At the SCAN+rVV10 level, CsRbK₂ZnAs₂ (space group R3m, no. 160) shows a mean electron effective mass of 0.27 electron masses. According to SevenNet-0+D3(BJ) (machine-learned potential), SrCaTi2F10 (space group C2) has a formation energy of -3.55 eV per atom. At the EAM (force field) level, Cu₂NiCo (space group P4/mmm, no. 123) shows a bulk modulus of 147 GPa. According to r2SCAN, Si₃C (space group Imm2, no. 44) has a density of states within about 0.2 eV of the Fermi level of 0.093 states/eV per atom. At the r²SCAN+rVV10 level, ZrWSe2Te2 (space group P3m1) shows a volume of 25.3 Å³ per atom. At the MACE-MPA-0 (machine-learned potential) level, Zr₂RuCo₃ (space group R3̄m, no. 166) shows an elastic constant C44 of 49.01 GPa, a Poisson's ratio (Hill average) of 0.369, a longitudinal speed of sound in a polycrystal of 5.219 km/s, a transverse speed of sound in a polycrystal of 2.377 km/s and an elastic Debye temperature of 326.4 K. At the PET-MAD-S 1.6 (machine-learned potential) level, Ba2Cu2STeSe (space group Cm) shows a lowest optical phonon at the zone centre (negative if imaginary) of 50.37 cm⁻¹. At the mBJ level, ZnHfN2 (space group I41/amd) shows a hole mass (harmonic mean over directions) of 0.643 m_e. At the MS-B86bl level, Ta3N5 (space group Cmcm) shows a formation energy of -0.87 eV per atom. Measurements on it find a formation enthalpy of -849.8 kJ/mol (powder, high-temperature oxide melt drop solution calorimetry). At the r2SCAN level, half-Heusler VCoGe shows a mean electron effective mass of 0.43 electron masses. At the PBEsol level, In₂AlGaTeSe₃ (space group Cm, no. 8) shows a shear modulus (Hill average) of 15.34 GPa, a Young's modulus (Hill average) of 37.78 GPa, a highest zone-centre vibration of the computed cell of 385.6 cm⁻¹, an energy of mixing from In2AlGaSe4 and In2AlGaTe4 in the Cm structure of 8.613 meV/atom, a Poisson's ratio (Hill average) of 0.232 and a longitudinal speed of sound in a polycrystal of 2.858 km/s. According to r2SCAN, Rh₅Zn (space group P4/mmm, no. 123) has a lowest optical phonon at the zone centre (negative if imaginary) of 88.73 cm⁻¹.